DFT results

With r2SCAN, we obtain for SrPdSi$_{2}$ (space group Cmcm) an average volume per atom of 20.1 Å^3/atom.

With WC, we obtain for RbBaRhF$_{6}$ (space group F$\bar{4}$3m) an average volume per atom of 15.5 Å^3/atom.

Calculations on InGaS$_{3}$ (space group P6$_{1}$) (-1% biaxial strain in the (0001) plane) with r2SCAN yield an average volume per atom of 23.6 Å^3/atom.

Calculations on CrAl (space group Pm-3m) with r2SCAN-L yield an average volume per atom of 14.1 Å^3/atom.

Calculations on Au2GaAsSe4 (space group I-4) with HSE06 yield an average volume per atom of 26.0 Å^3/atom.

When unstrained PdS (P42/m) is measured, the volume is 17.07 Å³/atom (diffraction). With HSE06, we obtain for tetragonal PdS (+1.2% uniaxial strain along [100]) an average volume per atom of 17.3 Å^3/atom.

With rVV10, we obtain for Pt$_{2}$TaS$_{6}$ (space group C2/m) an average volume per atom of 20.7 Å^3/atom.

With HSE06, we obtain for CsCuC$_{2}$ (space group P4/mmm) an average volume per atom of 29.1 Å^3/atom.

With r2SCAN, we obtain for Zr$_{5}$Ge$_{3}$ (space group P6$_{3}$/mcm) (at 12 GPa) an average volume per atom of 18.3 Å^3/atom.

With PBEsol, we obtain for W$_{2}$Co$_{3}$Ag$_{3}$ (space group Amm2) an average volume per atom of 14.0 Å^3/atom.

With HSE06, we obtain for BeMg$_{2}$Se$_{2}$Te (space group P3m1) an average volume per atom of 25.0 Å^3/atom.

With HSE06+D3, we obtain for C$_{6}$H$_{6}$Se$_{4}$ (space group P2$_{1}$) (at 0.5 GPa) an average volume per atom of 14.0 Å^3/atom.